Calculated properties

At the HSEsol level, ZrSi3O8 (#12) shows a calculated E_gap of 4.73 eV.

At the DFT-PBEsol level, ordered In0.8Al0.2P (#44) (at 8 GPa) shows an atomic volume of 22.4 A^3/atom.

Experimentally, Ta (P-421m) has a volume of 18.44 Å³/atom (295 K, diffraction). According to EAM (force field), Ta (#139) has an atomic volume of 17.4 A^3/atom.

At the optB88-vdW level, Janus SnSSe (#156) shows an E_f of -0.38 eV/atom.

According to revPBE, MgZn2S2Se (#156) has a CBM effective mass of 0.17 m_0.

According to r²SCAN+D3(BJ), SrPbBr4 (#129) (at 8 GPa) has a cell parameter a of 5.323 angstrom, a c-axis lattice parameter of 10.79 angstrom, a calculated density of 6.675 g/cc, an avg. NN distance r_NN of 2.940 angstrom, a shortest Pb–X distance (X in the first shell) of 2.866 angstrom and a longest Pb–neighbour distance in the first coordination sphere of 2.889 angstrom.

At the DFT-PBE level, B2 HfCo (Pm-3m) (at 12 GPa) (remark: not the ground state; doubtful) shows a density of states within about 0.2 eV of the Fermi energy of 1.028 states/eV per atom and a largest local magnetic moment (spin contribution) of 0.001 μ_B.

According to SevenNet-l3i5 (machine-learned potential), ScCu3In2O6 (C2/m) has an atomic volume of 13.8 A^3/atom.

At the DFT-PBE level, LuAlO3 (#155) shows an atomic volume of 11.3 A^3/atom.

According to rev-vdW-DF2, beta-Pb3P2O8 (#166) has a calculated minimum direct band gap of 3.489 eV.

According to LAK, Rh3Si2 (#164) has an atomic volume of 14.3 A^3/atom.

At the DFT-PBEsol level, TiCr3N4 (#221) (remark: not the ground state) shows a density of states within about 0.2 eV of the Fermi energy of 0.752 states/eV per atom, an electron spin polarization in an energy window around E_F of 51.49 %, a G_H of 158.3 GPa, a Young's modulus (Voigt–Reuss–Hill average) of 397.2 GPa, a stiffness matrix element C12 of 126.0 GPa and a stiffness matrix element C44 of 128.5 GPa.